Within r²SCAN, tetragonal Nb₂Al (I4/mmm, No. 139) is found to have a C13 of 110.7 GPa, a C33 of 228.4 GPa, a C44 of 34.24 GPa, a polycrystalline Poisson's ratio ν (Hill average) of 0.361, an aggregate compressional wave velocity V_P of 5.710 km/s and an aggregate shear-wave velocity V_S of 2.666 km/s.
monoclinic NbTa₄PtAl₂ (Pm, No. 6) was studied in PET-OMAD-S (machine-learned potential), where its mean atomic volume equals 16.6 Å³/atom.
Within TM, orthorhombic Hf₃ZrO₈ (Amm2, No. 38) ((001) biaxial strain, ε_∥ = +3%, ε_⊥ = 0) is found to have a strain-induced change in total energy of 35.38 meV atom⁻¹ and a mean in-plane normal stress in the tension-positive convention of 16.50 GPa.
monoclinic KSc₂NbO₆ (C2/m, No. 12) was studied in PBEsol, where its CBM effective mass equals 1.37 mₑ.
tetragonal Zr₃Au (P4/mmm, No. 123) was studied in r²SCAN, where its enthalpy of formation equals -0.34 eV per atom.
Within HSE06, orthorhombic Sr₄AuZn₃ (Pmm2, No. 25) (-2% (001) biaxial strain) is found to have an electronic density of states near the Fermi level (within about 0.2 eV) of 0.672 states/eV per atom and a mean in-plane normal stress in the tension-positive convention of -0.846 GPa.
cubic NaSrGeNbO₆ (F-43m, No. 216) was studied in HSE06+BSE, where its binding energy of the lowest zero-momentum exciton equals 0.956 eV and its refractive index at 589 nm including excitonic effects equals 2.151.
Within PBEsol, NbRh7 (Fm-3m) is found to have an enthalpy of formation of -0.25 eV per atom.
Within r²SCAN+rVV10, trigonal ScGe₂BiTe₅ (P3m1, No. 156) (-2% (0001) biaxial strain) is found to have a lattice strain Δd/d_0 of the (0001) planes of 1.537 %.
tetragonal Ta₂AuAl (I4/mmm, No. 139) was studied in r²SCAN, where its electronic density of states near the Fermi level (within about 0.2 eV) equals 0.500 states/eV per atom, its Fermi-surface average of v_F equals 5.171 10⁵ m/s, its Hill shear modulus equals 52.84 GPa, its Hill-averaged Young's modulus equals 145.1 GPa, its C11 equals 221.4 GPa and its C12 equals 212.9 GPa.
Within LDA, rhombohedral BC₂V₆ (R-3, No. 148) is found to have a theoretical VBM–CBM gap of 0.00 eV.
Within r²SCAN+rVV10, hexagonal ZrMoS₂Te₂ (P-6m2, No. 187) is found to have an a-axis lattice constant of 3.557 Å, a lattice constant c of 13.16 Å, a mass per unit volume of 5.831 g/cm^3 and an average nearest-neighbor distance of 2.655 Å.
Within r²SCAN, orthorhombic Ca₂LaPt₂PdGe₃ (Amm2, No. 38) is found to have a bulk modulus of 92 GPa.
monoclinic CsCdAlP₂ (C2/m, No. 12) was studied in LDA, where its theoretical minimum vertical band gap equals 0.856 eV.
Within MACE-MPA-0 (machine-learned potential), tetragonal TiNi₅Cu₂ (I4/mmm, No. 139) (-1.6% (001) biaxial strain) is found to have a mean atomic volume of 11.5 Å³/atom.
tetragonal CoPtPd₂ (I-4m2, No. 119) was studied in r²SCAN, where its bulk modulus equals 195 GPa.
Within r²SCAN, monoclinic NiPtBi₃ (P2₁/m, No. 11) (-1.5% [001] uniaxial strain) is found to have a mean atomic volume of 23.5 Å³/atom.
trigonal ZrMo₂O₈ (P-3m1, No. 164) (-2% [11-20] uniaxial strain) was studied in rev-vdW-DF2, where its strain-induced change in total energy equals 1.160 meV atom⁻¹ and its uniaxial normal stress (compression negative) equals -1.148 GPa.
Within HSE06, rhombohedral Na₂BaBe₂F₈ (R-3m, No. 166) (in the Na₂SrBe₂F₈ lattice) (remark: doubtful) is found to have a directional harmonic mean hole mass ⟨1/m_h*⟩⁻¹ of 3.783 mₑ.
Within SevenNet-0 (machine-learned potential), tetragonal TaRu₂Ni₃Al₄ (P4mm, No. 99) is found to have a lowest zone-center optical phonon frequency (negative if imaginary) of 54.03 cm-1.
Within PBEsol, L10 TiRh is found to have a mean atomic volume of 14.4 Å³/atom. Experiment gives it a volume of 14.60 Å³/atom (diffraction).
Within LC-ωPBE, tetragonal Na₂CdSiS₄ (I-42m, No. 121) is found to have a theoretical VBM–CBM gap of 8.17 eV.
tetragonal Mo₅Ge₃ (I4/mcm, No. 140) (-2.25% [110] uniaxial strain) was studied in PBEsol, where its electronic density of states near the Fermi level (within about 0.4 eV) equals 0.683 states/eV per atom, its strain-induced change in total energy equals 7.901 meV atom⁻¹ and its uniaxial normal stress (compression negative) equals -7.620 GPa.
rhombohedral Al₅As₂Sb₃ (R-3m, No. 166) (-1% [0001] uniaxial strain) was studied in PBEsol, where its electronic density of states near the Fermi level (within about 0.2 eV) equals 0.389 states/eV per atom, its strain-induced change in total energy equals 0.533 meV atom⁻¹ and its uniaxial normal stress (compression negative) equals -0.762 GPa.
Within r²SCAN, orthorhombic BeZn₃Se₂Te₂ (Pmm2, No. 25) is found to have an enthalpy of formation of -0.66 eV per atom.
NbRu3 (I4/mmm) (-2.4% uniaxial strain along [001]) was studied in r²SCAN, where its a-axis lattice constant equals 3.895 Å, its lattice constant c equals 7.644 Å, its mass per unit volume equals 11.35 g/cm^3, its average nearest-neighbor distance equals 2.728 Å, its minimum first-shell distance around Nb equals 2.728 Å and its first-shell Nb bond distance (max.) equals 2.754 Å.
Within vdW-DF2, cubic Rb₂MnI₆ (Fm-3m, No. 225) (in the K₂MnI₆ lattice) is found to have an electronic density of states near the Fermi level (within about 0.2 eV) of 0.399 states/eV per atom, a degree of spin polarisation around E_F of 22.07 % and a maximum spin magnetic moment on a single atom of 3.339 μ_B.
AlB2-type NbB2 (P6/mmm) was studied in r²SCAN, where its electronic density of states near the Fermi level (within about 0.2 eV) equals 0.325 states/eV per atom, its Fermi-surface average of v_F equals 8.587 10⁵ m/s, its Hill shear modulus equals 211.2 GPa, its Hill-averaged Young's modulus equals 512.2 GPa, its C11 equals 609.3 GPa and its C12 equals 127.3 GPa. In experiments on it, the Young's modulus is 630 GPa.
NiAg6 (I4/mmm) was studied in PBEsol, where its mean atomic volume equals 15.7 Å³/atom.
Within PBEsol, orthorhombic Al₅PAs₃Sb (Imm2, No. 44) is found to have a mean atomic volume of 23.5 Å³/atom.
CdZrSi2O7 (C2) (-4.5% uniaxial strain along [100]) was studied in r²SCAN, where its theoretical VBM–CBM gap equals 4.42 eV.
tetragonal SnPbSeTe (P4/nmm, No. 129) was studied in rev-vdW-DF2, where its mean atomic volume equals 30.7 Å³/atom.